Q: What does r²SCAN give for Au3SnBi2 (Fmmm)?
A: The cell volume per atom is 24.8 Å³ per atom.

Q: What does HSE06 give for a (10-10) film of Mg2Ir3Sb (about 8 Å thick (on the ordered crystal's own axes))?
A: The density of electronic states g(E) within roughly 0.2 eV on either side of the Fermi level is 0.463 states/eV per atom.

Q: What does r²SCAN give for Ta-site Sn in Ta2O5 (Cmmm) (1 in 8) (remark: doubtful: the moment doesn't fit the electron count, so bands are partly filled on this k-mesh)?
A: The cell spin magnetic moment is 0.552 μ_B and the largest on-site spin moment is 0.053 μ_B.

Q: What does optB86b-vdW give for a (0001) film of TaNb2Co9 (about 12 Å thick (on the ordered crystal's own axes))?
A: The density of electronic states g(E) within roughly 0.2 eV on either side of the Fermi level is 1.031 states/eV per atom, the DOS spin polarization near EF is -26.09 % and the largest on-site spin moment is 1.012 μ_B.

Task: estimate the HSE06 result for a neutral Sn interstitial in Zr6AuSn2 (P31m) (27-atom cell).
Answer: density of electronic states g(E) within roughly 0.4 eV on either side of the Fermi level 0.531 states/eV per atom

Q: What does LDA give for neutral Se on the S site in BaLaCuS2Se (Cmcm) (36-atom cell, from the pure elements) (remark: doubtful: it includes the strain energy of another functional's geometry)?
A: The E_form is 0.35 eV.

Q: What does r²SCAN give for the (110) surface of FeCo2Pt3Ni2 (P4mm) (7.6 Å film)?
A: The mean NN distance is 2.491 angstrom, the distance between the top and bottom atomic planes of the slab is 6.094 angstrom and the shortest interatomic distance d_min is 2.333 angstrom.

Task: estimate the optB88-vdW result for a neutral Al interstitial in Hf2AlN (R-3m) (28-atom cell).
Answer: density of electronic states g(E) within roughly 0.4 eV on either side of the Fermi level 0.423 states/eV per atom

Q: What does vdW-DF-cx give for the Pt3Ag7 (110) surface (Pmm2) (4.6 Å film) (remark: doubtful)?
A: The density of electronic states g(E) within roughly 0.2 eV on either side of the Fermi level is 0.722 states/eV per atom.

Task: estimate the HSE06 result for N-site O (site 5 of 6) in HfZr4NbN6 (P3m1) (1 in 18).
Answer: density of electronic states g(E) within roughly 0.4 eV on either side of the Fermi level 0.277 states/eV per atom

Measurements on MoTe2 (2H hexagonal, P63/mmc) find a band gap of 0.83 eV.
Q: What does PBEsol+DMFT give for MoTe2 (P-6m2)?
A: The theoretical electronic band gap is 0.82 eV.

Q: What does PBEsol give for cubic perovskite BaMoO3 (Pm-3m)?
A: The density of electronic states g(E) within roughly 0.4 eV on either side of the Fermi level is 0.366 states/eV per atom.

Task: estimate the HSE12 result for Au-site Ag in Fe2RhAu (P4/mmm) (1 in 8) (remark: doubtful: the cells may be in different spin or electronic states, so their differences needn't come from the stated change).
Answer: density of electronic states g(E) within roughly 0.4 eV on either side of the Fermi level 0.265 states/eV per atom, DOS spin polarization near EF -44.28 %, cell spin magnetic moment 61.46 μ_B and largest on-site spin moment 3.597 μ_B

Task: estimate the r²SCAN result for the LiMgPtSb (110) surface (F-43m) (6.9 Å film).
Answer: density of electronic states g(E) within roughly 0.2 eV on either side of the Fermi level 0.234 states/eV per atom

Task: estimate the r2SCAN+rVV10 result for the (001) surface of Sc2Ti2Sn2N (I4/mmm) (22.1 Å film).
Answer: density of electronic states g(E) within roughly 0.2 eV on either side of the Fermi level 0.710 states/eV per atom

Q: What does HISS give for a sheet of H3CdSI3 (P1) (4 layers)?
A: The theoretical electronic band gap is 2.31 eV.

Q: What does PBEsol give for the NiZrGeAs (100) surface (P4/nmm) (3.7 Å film)?
A: The work function φ is 4.13 eV.

Task: estimate the r²SCAN result for MgSc4Ag5 (P4/mmm).
Answer: lattice parameter along the a axis 3.369 angstrom and lattice constant c 17.27 angstrom

Task: estimate the LDA result for YSc7 (Fm-3m).
Answer: density of electronic states g(E) within roughly 0.4 eV on either side of the Fermi level 1.888 states/eV per atom

Q: What does PBEsol give for Ta-site Pt in perovskite KTaO3 (1 in 7)?
A: The cell spin magnetic moment is 0.999 μ_B and the largest on-site spin moment is 0.329 μ_B.

Task: estimate the HSE06 result for a neutral Nb vacancy (site 2 of 7) in Nb13W3 (Amm2) (32-atom cell).
Answer: density of electronic states g(E) within roughly 0.4 eV on either side of the Fermi level 0.913 states/eV per atom

Experiment gives TiO2 (rutile, P42/mnm) a mean surface energy of 2.2 J/m² (anhydrous surface).
Task: estimate the MACE-MPA-0 (machine-learned potential) result for the rutile TiO2 (110) surface (P4_2/mnm) (13.0 Å film).
Answer: E_surf 0.28 J/m²

Task: estimate the LAK result for Bi5AsSb2Se4Te8 (Pm) (remark: doubtful: it includes the strain energy of another functional's geometry).
Answer: excess enthalpy over a mechanical mixture of R3m Bi3SbSe2Te4 and R3m As3SbSe2Te4 5.967 meV per atom

Task: estimate the r²SCAN result for neutral Nb on the Ga site in Nb2Co2GaBi (I-42d) (24-atom cell).
Answer: theoretical HOMO-LUMO energy gap ΔEHL 0.016 eV

Task: estimate the r²SCAN result for the (100) surface of BaCu2Si (Pmmn) (8.3 Å film) (remark: doubtful).
Answer: density of electronic states g(E) within roughly 0.2 eV on either side of the Fermi level 0.461 states/eV per atom

Task: estimate the HSE06 result for Re-site Cu in ReSTe (F-43m) (1 in 16).
Answer: theoretical max. energy gap near EF 0.254 eV and theoretical HOMO-LUMO energy gap ΔEHL 0.000 eV

Task: estimate the r²SCAN result for the (001) surface of CrB-type SrGe (Cmcm) (6.2 Å film).
Answer: mean NN distance 2.901 angstrom, distance between the top and bottom atomic planes of the slab 4.470 angstrom and shortest interatomic distance d_min 2.513 angstrom

Task: estimate the HSE06 result for the SrCu2SiS4 (100) surface (I-42m) (6.1 Å film).
Answer: electron affinity 3.17 eV

Q: What does HSE06 give for Rb2LiRhH6 (P-3m1)?
A: The theoretical max. energy gap near EF is 4.702 eV and the theoretical HOMO-LUMO energy gap ΔEHL is 4.702 eV.

Task: estimate the BEEF-vdW result for Na2LiBa3SbBi2 (Amm2).
Answer: me* 0.12 m_0

Q: What does PBEsol give for Cu substituting for Cd (site 1 of 2) in MgCd2Zn3O6 (Pm) (1 in 4)?
A: The substitution energy E_sub is 1.36 eV.

Q: What does PBEsol give for a neutral Al interstitial in In2AlTe4 (I-42m) (28-atom cell, from the pure elements)?
A: The E_form is 1.27 eV.